First-principles data

3R-CuCNS, In replacing Cu (In_Cu), 1 in 8 by GW (G₀W₀@r2SCAN) → calculated widest gap near the Fermi level 3.173 eV, calculated gap between filled and empty levels 3.173 eV; vs measured: CuCNS (β, R3m): optical gap = 3.6 eV (p-type, absorption edge at 345 nm, diffuse reflectance)
Al2Ga6Se5S3 (P3m1), Te replacing S (Te_S) (site 2 of 3), 1 in 9 by RS-DDH → calculated widest gap near the Fermi level 2.020 eV, calculated gap between filled and empty levels 2.020 eV
Cd6S5Se (P1) by PBEsol0 → calculated widest gap near the Fermi level 2.558 eV, calculated gap between filled and empty levels 2.558 eV
Zn2HgS2Se (P3m1), Li replacing Hg (Li_Hg), 1 in 4 by DFT (r2SCAN) → calculated widest gap near the Fermi level 1.491 eV, calculated gap between filled and empty levels 0.000 eV
La2GeBr2 (P-3m1), neutral Br-on-La antisite (Br_La), 35-atom cell by HSEsol → calculated widest gap near the Fermi level 0.482 eV, calculated gap between filled and empty levels 0.482 eV
AsP3 (R3), neutral As interstitial, 36-atom cell by hybrid DFT (HSE06) → calculated widest gap near the Fermi level 0.453 eV, calculated gap between filled and empty levels 0.000 eV
Sn5S4Se6 (P3m1), neutral Se vacancy (site 2 of 6), 45-atom cell by HSE06+D3 → calculated widest gap near the Fermi level 1.016 eV, calculated gap between filled and empty levels 1.016 eV; vs measured: undoped SnS0.8Se1.2 (alloy, P-3m1): optical gap = 1.53 eV (300 K, piezoreflectance)
Sn3Hf2S10 (P-3m1), neutral S vacancy (V_S) (site 5 of 5), 45-atom cell by rev-vdW-DF2 → calculated widest gap near the Fermi level 0.610 eV, calculated gap between filled and empty levels 0.610 eV
PdTl2Cl3Br (Amm2), Zn replacing Tl (Zn_Tl), 1 in 8 by DFT (PBEsol) → calculated widest gap near the Fermi level 0.660 eV, calculated gap between filled and empty levels 0.000 eV
La2SrS2F4 (I4/mmm), Te replacing S (Te_S), 1 in 8 by DFT (r2SCAN) → calculated widest gap near the Fermi level 1.939 eV, calculated gap between filled and empty levels 1.939 eV
CaC4O4 (I4_1/amd) by DFT (r2SCAN) → calculated widest gap near the Fermi level 4.287 eV, calculated gap between filled and empty levels 4.287 eV
KSn2Se4 (P1), Br substituting for Se (site 2 of 5), 1 in 16 by hybrid DFT (HSE06) → calculated widest gap near the Fermi level 1.033 eV, calculated gap between filled and empty levels 0.000 eV